DFT results

1. ZrCu4Ga (F-43m): PET-OMat-S (machine-learned potential) formation energy from the elements -0.13 eV/atom
2. MnTaGaC (P-3m1): HSE06 total magnetic moment per atom 0.78 μB per atom
3. TaGe (I4_1md): r2SCAN mass per unit volume 11.83 g/cm3, average nearest-neighbor distance 2.611 Å, a 3.456 Å, unit-cell edge length c 11.92 Å, average distance from the Ge site to its 6 nearest neighbors 2.637 Å
4. W2MoPt (P4/mmm): PBEsol K0 313 GPa
5. TiIr2Sn (I4/mmm): MS0 volume per atom 15.4 A^3/atom
6. TaNbNi (Ima2): LDA near-Fermi-level density of states (DOS, window half-width ≈ 0.4 eV) 1.013 states/eV per atom
7. NaLi2O3 (R32): PBEsol conduction-band effective mass 0.71 m_e
8. ZrTiSi (P4/nmm): SCAN (remark: doubtful: it includes the strain energy of another functional's geometry) formation energy from the elements -0.81 eV/atom
9. Pb2CaSbBr2Cl (P4/mmm): HISS elastic stiffness constant C33 74.96 GPa, elastic stiffness constant C44 10.69 GPa, ν_VRH 0.308, polycrystalline P-wave velocity 3.177 km/s, transverse acoustic velocity vT in polycrystalline form 1.673 km/s, Debye temperature derived from elastic moduli 171.8 K
10. In2GaPBi2 (P3m1): PET-OMat-S (machine-learned potential) (remark: metallic, and in good metals electrons carry most of the heat; the lattice part leaves out scattering by electrons, so may be too high) min. optical phonon freq. at Γ (imag. as negative) 21.78 1/cm, isotropic average of the lattice thermal conductivity tensor at 300 K 1.773 W m-1 K-1, κ_lat ⊥ c at 300 K 1.939 W m-1 K-1, c-axis lattice thermal conductivity at 300 K 1.441 W m-1 K-1, direction-averaged lattice contribution to the thermal conductivity at 300 K with every element isotopically pure 1.776 W m-1 K-1
11. Cd3HgS2Se2 (P3m1): r2SCAN (remark: without LO-TO splitting) top zone-centre optical mode 287 1/cm
12. LiAgIn2Se4 (I-4): r2SCAN mh* (harmonic average over directions) 0.452 m_e, ω_max(Γ) of the simulation cell 322.2 1/cm
13. spinel GeSi2N4, at 5 GPa: HSE06 calculated electronic band gap 4.87 eV
14. Cd4SSe2Te (P-4m2), at 4 GPa: PBEsol+D3(BJ)-ATM (remark: without LO-TO splitting) top zone-centre optical mode 298 1/cm
15. PbSiO3 (Pm-3m): AFQMC volume per atom 10.1 A^3/atom; vs experimental value: PbSiO3 (P2/c): volume 14.79 Å³/atom (diffraction)
16. HfTiZn2 (P4mm): HSE06 calculated electronic band gap 0.00 eV
17. K2NaAsBr2Cl4 (I4/mmm): HSE06 (remark: without LO-TO splitting) top zone-centre optical mode 277 1/cm
18. Ti3C (R-3c), on the lattice of Ti3O: mBEEF near-Fermi-level density of states (DOS, window half-width ≈ 0.2 eV) 0.714 states/eV per atom
19. ScPd2Mg2 (P-3m1): PBEsol room-temperature resistivity 14.0 μΩ cm
20. HfZrZnIn (P4mm), on the lattice of HfTiZnIn: HSE06 calculated electronic band gap 0.00 eV
21. Hf2ZrTiO8 (Cmmm): HSE06 calculated lowest direct band-gap energy E_dir 4.332 eV
22. MgSeO4 (I-4), -1.5% biaxial strain in the (001) plane: MS0 calculated lowest direct band-gap energy E_dir 4.755 eV
23. NiRh2Zn3 (P4/mmm), on the lattice of NiAu2Zn3: HSE06 calculated electronic band gap 0.00 eV
24. Y2ZnIn (P4/mmm): MACE-MPA-0 (machine-learned potential) min. optical phonon freq. at Γ (imag. as negative) 90.59 1/cm